1. Ni2Mo3O8 [P6_3mc, #186]: DFT-r2SCAN spin moment of nickel 1.63 μB; vs observed: ordered moment = 1.1 μB (hexagonal, polar honeycomb M2Mo3O8 type, single crystal, for Ni, 2 K, single-crystal neutron diffraction)